Calculated properties

Crystal, Space group, System, Functional, Result, lab value
ordered Mg₀.₃₇₅Cd₀.₁₂₅Zn₀.₅S, No. 156, -, DFT-r2SCAN, cell length a 3.919 angstrom; unit cell dimension c 25.75 angstrom, -
Ir₂Rh, No. 123, "neutral antisite Ir on the Rh sublattice, supercell size: 54 atoms", DFT-r2SCAN, density of electronic states g(E) within roughly 0.4 eV on either side of the Fermi level 1.007 states/eV per atom, -
Mo₅Al, No. 12, -, DFT-HSE06, B_0 245 GPa, -
CaB₂S₄, No. 66, "Na-on-Ca substitution, 1 in every 6 substituted", DFT-r2SCAN, "cell length a 5.192 angstrom; unit cell dimension b 9.868 angstrom; unit cell dimension c 9.846 angstrom; ⟨d_NN⟩ (dopant site, 8-fold coordination) 2.984 angstrom; relative variation of the volume per atom -0.016 %", -
ordered Mg₀.₅Zn₀.₅S₀.₂₅Se₀.₂₅Te₀.₅, No. 81, -, DFT-PBEsol, mean atomic volume 26.1 A^3/atom, -
YSc6GaN8, Pmm2, "neutral Sc vacancy (site 2 of 6), 32-atom cell", r²SCAN+rVV10, computed largest spacing between adjacent energy levels near the Fermi level 0.732 eV; computed HOMO-LUMO gap 0.000 eV, -
GeP, No. 160, "two-dimensional crystal, layer count 4", r²SCAN+D3(BJ), computed band gap E_g 0.34 eV, bulk GeP (C2/m): band gap = 0.9 eV
Y₂Pt₃CuGe₄, No. 115, "neutral Y vacancy, supercell size: 30 atoms", mBEEF, density of electronic states g(E) within roughly 0.4 eV on either side of the Fermi level 0.442 states/eV per atom, -
CaPd₂Ga₃, No. 191, "Zn-on-Ga substitution, 1 in every 18 substituted", DFT-r2SCAN, density of electronic states g(E) within roughly 0.4 eV on either side of the Fermi level 0.409 states/eV per atom, -
(100)-oriented YTaN₂O surface, No. 62, thickness t = 11.4 Å, DFT-r2SCAN, EA 3.21 eV, -
(100)-oriented TbAu₂Si₂ surface, No. 139, thickness t = 4.2 Å, DFT-PBEsol, density of electronic states g(E) within roughly 0.2 eV on either side of the Fermi level 1.712 states/eV per atom; degree of spin polarisation around E_F -82.74 %; max. atomic spin moment m_s 5.755 Bohr magnetons, -
NiAs-type TiSe, P63/mmc, "Cu substituting for Ti, 1 in 18", r²SCAN+rVV10, substitution energy 1.98 eV, -